[r²SCAN] Pd6Cu2Au [P42/mnm]: modulus of elasticity in shear = 52 GPa, E-modulus = 141 GPa
[derived from DFT (r²SCAN)] Hf7SiO16 [P1, No. 1]: band gap of the r2SCAN starting point for G0W0 = 4.97 eV
[r²SCAN+rVV10] TiNi3Sb4 [P-3m1]: formation energy = -0.34 eV/atom
[r²SCAN+rVV10] Cr3Mn2 [I4/mmm], (100) surface: surface energy γ = 2.21 J/m2
[r²SCAN+U+rVV10] CrRuSbO7 [P1, No. 1]: calculated density = 5.82 g/cm3, formation energy with respect to competing phases = 45 meV/atom
[GGA-PBEsol] ScCoPd2 [P4/mmm, No. 123], (212) surface: surface energy γ = 2.03 J/m2
[r²SCAN] ErMnGa [Pnma]: modulus of elasticity in shear = 52 GPa, E-modulus = 126 GPa
[r²SCAN] SrNiPd4 [P-6m2, No. 187]: calculated band gap = 0.00 eV
[r²SCAN+rVV10] Zn2Nb2Se5 [C2/m]: average volume per atom = 21.1 Å³/atom
[r²SCAN+U+rVV10] BiNi2TiO6 [Pnma]: calculated band gap = 0.69 eV
[r²SCAN] MoBe3 [R-3m]: calculated density = 5.31 g/cm3, cohesion energy = 4.51 eV/atom, density of states at the Fermi energy = 0.19 per eV per atom
[r²SCAN] Co5Pd3 [Cmmm, No. 65]: calculated density = 9.85 g/cm3, formation energy with respect to competing phases = 151 meV/atom, cohesion energy = 4.35 eV/atom, density of states at the Fermi energy = 0.92 per eV per atom
[r²SCAN+rVV10] LiInI4 (lithium tetraiodoindate) [P21/c, No. 14], (011) surface: surface energy γ = 0.12 J/m2
[HSE06+MBD] Si2Te3 (silicon telluride) [P6122, No. 178], scheme: MBD, parts: chains: interchain Eb (HSE06+MBD) = 127 meV/Å
[r²SCAN] Pt5Ge [C2/m]: formation energy = -0.20 eV/atom
[optB86b-vdW] Ca2Ti [P2/c, No. 13]: calculated density = 2.38 g/cm3, formation energy with respect to competing phases = 482 meV/atom, density of states at the Fermi energy = 1.13 per eV per atom
[r²SCAN] Eu3Hf3Sb4 [P-6m2, No. 187]: calculated density = 8.05 g/cm3, formation energy with respect to competing phases = 190 meV/atom, cohesion energy = 4.33 eV/atom, density of states at the Fermi energy = 0.71 per eV per atom
[r²SCAN+rVV10] RuInAs2 [P21/c]: net magnetic moment μ = 0.00 μB/atom
[r²SCAN+U] Sr3NiO4 [Pmn21, No. 31]: average volume per atom = 15.3 Å³/atom
[r²SCAN+rVV10] CPN3 [R-3c, No. 167]: calculated density = 4.09 g/cm3, formation energy with respect to competing phases = 341 meV/atom, cohesion energy = 5.05 eV/atom
[r²SCAN] Sr2Ga2SiO7 [P21]: net magnetic moment μ = 0.00 μB/atom
[r²SCAN] rutile-type chromium dioxide: maximum atomic magnetic moment μ_max = 1.83 Bohr magnetons, saturation magnetic polarisation Js = 0.83 T, magnitude of the spin polarization at the Fermi level = 100 %, energy of the lowest non-ferromagnetic order relative to the ferromagnetic state = 49 meV per magnetic atom [measured: saturation magnetisation = 0.65 T (293 K)]
[r²SCAN] B2 VMn: compression modulus = 91 GPa
[r²SCAN] CsFe2P4 [I4/mmm]: lowest zone-center optical phonon frequency = 105 cm-1, highest Γ-point phonon frequency without LO–TO splitting = 364 cm-1
[r²SCAN+U] CuO [P42/m]: average volume per atom = 10.0 Å³/atom [measured: CuO (C2/c): volume = 10.13 Å³/atom (diffraction)]
[r²SCAN] Sr3ZnSb3 [P-1, No. 2], without spin polarization: calculated density = 4.91 g/cm3, cohesion energy = 3.04 eV/atom
[HSE] α-beryllium sulfate: calculated band gap = 9.14 eV
[r²SCAN+rVV10] PtWSe3 [P3, No. 143]: calculated band gap = 0.00 eV
[r²SCAN+U] Cu8Cr4Ge7O24 [P2/m, No. 10]: formation energy = -1.59 eV/atom
[r²SCAN] SrVO3 [P63/mmc]: calculated density = 5.35 g/cm3, formation energy with respect to competing phases = 20 meV/atom, cohesion energy = 6.02 eV/atom, density of states at the Fermi energy = 0.25 per eV per atom
[r²SCAN+rVV10] Ge3Se4 [P-1]: average volume per atom = 27.8 Å³/atom
[HSE] Y2NiSiO6 [P21, No. 4]: maximum atomic magnetic moment μ_max = 1.67 Bohr magnetons, saturation magnetic polarisation Js = 0.00 T, energy of the lowest non-ferromagnetic order relative to the ferromagnetic state = -8 meV per magnetic atom